{"formula": "antifluorite sodium selenide", "case": "(110) facet, 4.8 Å film", "xc": "MS2", "electron affinity χ [eV]": 1.97}
{"formula": "InGa5P3As3", "sg": "Cm", "xc": "revPBE", "remark": "doubtful: it includes the strain energy of another functional's geometry", "E_f [eV atom⁻¹]": -0.31}
{"formula": "MoNbS2Se2", "sg": "P3m1", "case": "neutral S vacancy (next to 3 Mo), 24-atom cell", "xc": "PBE+D3(BJ)", "D(E) averaged from about 0.4 eV below to about 0.4 eV above EF [states/eV per atom]": 0.473}
{"formula": "TaSn2S5Se", "sg": "P3m1", "case": "I substituting for S (site 4 of 5), 1 in 20", "xc": "PBE+D3(BJ)", "substitution energy [eV]": 0.22}
{"formula": "NaAgLi₂S₂", "sg": "P4̄m2, tetragonal", "xc": "HSEsol", "calculated Eg [eV]": 2.57}
{"formula": "InGa4Al2Sb7", "sg": "Cm", "xc": "TPSS", "calculated ε(lowest unoccupied) − ε(highest occupied) [eV]": 0.016}
{"formula": "NbW₂SiGe₅", "sg": "Cm, monoclinic", "xc": "PET-OMat-S (machine-learned potential)", "volume per atom [A^3/atom]": 15.5}
{"formula": "Mg2STe", "sg": "Cm", "case": "(010) surface, 10.8 Å film", "xc": "r²SCAN", "calculated minimum direct band gap [eV]": 2.859}
{"formula": "CsCNS", "sg": "Pnma, orthorhombic", "case": "(100) facet, 15.9 Å film", "xc": "LDA", "calculated Eg [eV]": 4.04}
{"formula": "B2 nickel monoaluminide", "case": "(110) facet, 12.1 Å film", "xc": "GGA-PBEsol", "work function φ [eV]": 4.88, "measured": "work function = 4.81 eV (CsCl structure (B2), (110) face, photoemission low-energy cutoff)"}
{"formula": "Si₅C₃", "sg": "Pm, monoclinic", "case": "neutral Si vacancy (V_Si) (site 3 of 5), 32-atom cell", "xc": "GFN1-xTB (tight binding)", "D(E) averaged from about 0.4 eV below to about 0.4 eV above EF [states/eV per atom]": 0.120}
{"formula": "NiPt", "case": "(110)-oriented film, about 12 Å thick ({100} on the underlying cubic axes)", "xc": "LDA", "total magnetic moment per atom [Bohr magnetons per atom]": 0.53}
{"formula": "TaMoS₄", "sg": "Pmmn, orthorhombic", "case": "atomically thin sheet, 1 layer", "xc": "r2SCAN+rVV10", "D(E) averaged from about 0.2 eV below to about 0.2 eV above EF [states/eV per atom]": 0.374}
{"formula": "IrPdGe", "sg": "P4/nmm, tetragonal", "xc": "GGA-PBE", "D(E) averaged from about 0.4 eV below to about 0.4 eV above EF [states/eV per atom]": 0.656}
{"formula": "CrAsBr", "sg": "P3m1, trigonal", "case": "atomically thin sheet, 1 layer", "xc": "rev-vdW-DF2", "mean nearest-neighbour distance [Å]": 2.478, "height difference Δz between the highest and lowest atoms [Å]": 2.744, "unit-cell edge length a [Å]": 3.656}
{"formula": "ditantalum silicide (Ta₂Si)", "sg": "I4/mcm, tetragonal", "case": "substitutional Ge on the Si site (Ge_Si), 1 in 8", "xc": "GGA-PBE", "substitution energy [eV]": 0.86}
{"formula": "GaGe₂SbTe₅", "sg": "P3m1, trigonal", "case": "neutral Te vacancy (V_Te) (next to 6 Ge), 36-atom cell, from the pure elements", "xc": "GGA-PBE", "remark": "doubtful: it includes the strain energy of another functional's geometry", "defect formation energy [eV]": 1.18}
{"formula": "FeNbSe₄", "sg": "Cm, monoclinic", "case": "atomically thin sheet, 1 layer", "xc": "r2SCAN+rVV10", "remark": "doubtful: it includes the strain energy of another functional's geometry", "E_f [eV atom⁻¹]": -0.49}
{"formula": "Cd2SeS", "sg": "Pmn21", "case": "(100) surface, 8.6 Å film", "xc": "Stillinger-Weber (force field)", "surface energy [J m⁻²]": 0.84}
{"formula": "GaBAsSb", "sg": "R3m, rhombohedral", "xc": "PBE+D3", "hole effective mass (harmonic mean over directions) [m0]": 0.159}
{"formula": "Ge4H", "case": "sheet, with Br for the outermost H", "xc": "LDA", "remark": "doubtful", "work function φ [eV]": 5.62}
{"formula": "TiPtSi₂", "sg": "Pmn2₁, orthorhombic", "xc": "GGA-PBEsol", "unit-cell edge length a [Å]": 4.021, "lattice parameter b [Å]": 5.561, "lattice parameter c [Å]": 5.068, "ρ [g/cm³]": 8.764, "mean nearest-neighbour distance [Å]": 2.542, "minimum distance between any two atoms [Å]": 2.522}
{"formula": "Na₆CdCl₈", "sg": "Fm3̄m, cubic", "xc": "rSCAN", "calculated largest Eg near the Fermi energy [eV]": 4.726, "calculated ε(lowest unoccupied) − ε(highest occupied) [eV]": 4.726}
{"formula": "A15 Mo₃Al", "case": "neutral Mo vacancy (V_Mo), 32-atom cell, Mo-rich", "xc": "GGA-PBE", "defect formation energy [eV]": 3.41}